How well do first-principles methods describe Nb3Se4 (P63/m)?

Lattice constant c
- measured: 3.467 Å (diffraction)
- measured: 3.471 Å (Nb3Te4 type)
- calculated, r2SCAN: 3.475 Å
- calculated, PBEsol: 3.427 Å

Lattice constant a
- measured: 10.012 Å (Nb3Te4 type)
- measured: 10.007 Å (diffraction)
- calculated, PBEsol: 9.993 Å
- calculated, r2SCAN: 10.12 Å

Band gap
- measured: 0 eV (Nb3Te4 type, a metal, no gap)
- calculated, r2SCAN+rVV10: 0.00 eV
- calculated, LDA: 0.00 eV
- calculated, vdW-DF-C09: 0.00 eV
- calculated, MS0: 0.00 eV
- calculated, optB88-vdW: 0.00 eV
- calculated, r2SCAN: 0.00 eV
- calculated, r2SCAN+D4: 0.00 eV
- calculated, r2SCAN+SOC: 0.00 eV
- calculated, PBEsol: 0.00 eV
- calculated, MN15-L: 0.00 eV
- calculated, HSE06: 0.00 eV
- calculated, GFN1-xTB (tight binding): 0.00 eV
- calculated, vdW-DF-cx: 0.00 eV
- calculated, vdW-DF: 0.00 eV

Superconducting temperature
- measured: 2 K (Nb3Te4 type)
- measured: 2.31 K
- calculated, r2SCAN: 4.6 K
- calculated, r2SCAN, by Allen and Dynes formula: 5.3 K
- calculated, r2SCAN, by McMillan's formula: 5.1 K

Volume
- measured: 21.48 Å³/atom (diffraction)
- calculated, r2SCAN+rVV10: 21.69 Å³/atom
- calculated, PBEsol: 21.16 Å³/atom
- calculated, HSE06: 21.58 Å³/atom
- calculated, GFN1-xTB (tight binding): 20.36 Å³/atom
- calculated, r2SCAN+D4: 21.78 Å³/atom
- calculated, vdW-DF-cx: 21.73 Å³/atom
- calculated, vdW-DF: 23.34 Å³/atom
- calculated, PET-OMat-S (machine-learned potential): 22.36 Å³/atom
- calculated, PET-MAD-S 1.6 (machine-learned potential): 22.11 Å³/atom
- calculated, r2SCAN: 22.02 Å³/atom
- calculated, LDA: 20.71 Å³/atom
- calculated, r2SCAN+SOC: 22.02 Å³/atom